Q: What does r²SCAN give for InAlAsBi (No. 25) (under +3.6% shear between [010] and [001])?
A: The energy relative to the unstrained structure is 3.881 meV per atom and the τ_shear is 1.147 GPa.

Q: What does HSE06@PBE give for CsLiSO (P3m1) (on the lattice of RbLiSO)?
A: The calculated E_g (direct) is 2.284 eV.

Experimentally, unstrained NiCl2 (R-3m) has a = 3.48 Å and a density of 3.55 g/cm³.
Task: estimate the PBE+D3(BJ) result for CdCl2-type nickel chloride (No. 166) ((0001) biaxial strain, ε = -2%).
Answer: a 3.380 angstrom, c lattice constant 17.31 angstrom, density 3.771 g/cc, average nearest-neighbor distance 2.367 angstrom, shortest Cl–neighbor distance in the first coordination shell 2.367 angstrom and longest Cl bond length in the first coordination shell 2.367 angstrom

Task: estimate the GGA-PBE result for Tl2SbBi (P4/mmm) (-2% uniaxial strain along [001]).
Answer: density of states within about 0.2 eV of the Fermi energy 0.469 states/eV per atom and mean magnitude of the group velocity on the Fermi surface 6.540 10⁵ m/s

Task: estimate the GGA-PBE result for AgInSnO4 (Pmc21).
Answer: mean atomic volume 13.8 Å^3/atom

Q: What does GGA-PBEsol give for ScPb2TaO6 (No. 123) (remark: doubtful)?
A: The direction-averaged hole mass m_h (harmonic mean) is 0.476 mₑ.

Q: What does AM05 give for Ba3Ti2O7 (No. 42)?
A: The E_f is -3.18 eV atom⁻¹.

Task: estimate the GGA-PBEsol result for LuHf2TaO8 (No. 82).
Answer: electron effective mass m* 1.85 mₑ

Experiment gives Ni2MnSn (Fm-3m) a formation enthalpy of -118.8 kJ/mol (298 K, direct reaction calorimetry).
Task: estimate the DFT-LDA result for Heusler Ni2MnSn (Fm-3m).
Answer: E_f -0.06 eV atom⁻¹

Q: What does GGA-PBEsol give for ZrVN2 (No. 166)?
A: The mean atomic volume is 10.1 Å^3/atom.

Task: estimate the r²SCAN result for KTaS3 (No. 160).
Answer: direction-averaged hole mass m_h (harmonic mean) 0.674 mₑ

Task: estimate the GGA-PBEsol result for IrNi7Ge2Si6 (No. 6).
Answer: density of states within about 0.4 eV of the Fermi energy 0.300 states/eV per atom

Task: estimate the GGA-PBEsol result for In2Ga3N5 (No. 160) ((0001) biaxial strain, ε = -2.4%).
Answer: out-of-plane strain ε_⊥ for the (0001) orientation 1.271 %

Q: What does GFN1-xTB (tight binding) give for hcp copper (No. 194) (remark: without LO-TO splitting)?
A: The highest optical phonon frequency at Γ is 147 cm⁻¹.

Q: What does SevenNet-l3i5 (machine-learned potential) give for HgZnSe2 (No. 156) (+2% strain applied along the [0001] axis)?
A: The energy relative to the unstrained structure is 2.338 meV per atom and the stress along the uniaxial loading direction (positive for tension) is 1.387 GPa.

Task: estimate the GFN1-xTB (tight binding) result for Al2PAs (No. 160) ((0001) biaxial strain, ε = -2.4%).
Answer: energy relative to the unstrained structure 12.04 meV per atom and half-trace of the in-plane stress tensor (compression negative) -3.891 GPa